First-principles data

CdFeS2 (R-3m) by HSE06 hybrid DFT -> theoretical smallest valence-to-conduction band separation at the same k-point 1.69 eV
manganous oxide (P6_3/mmc, no. 194) by r2SCAN+U+rVV10 -> cell volume per atom 10.9 Å³ per atom [experimental value: MnO (Fm-3m): volume = 10.96 Å³/atom (diffraction)]
strontium iron molybdenum oxide (Fm-3m, no. 225) by r2SCAN meta-GGA -> maximum atomic magnetic moment μ_max 3.74 μB, saturation magnetisation μ_0M_s 0.38 T, absolute value of the spin polarization at EF 100 % [experimental value: Sr2FeMoO6 (orthorhombic): saturation magnetisation = 0.25 T]
Cs2AgBiF6 (Fm-3m, no. 225) by r2SCAN meta-GGA -> ρ_calc 5.64 g/cc, cohesive energy Ec 3.66 eV/atom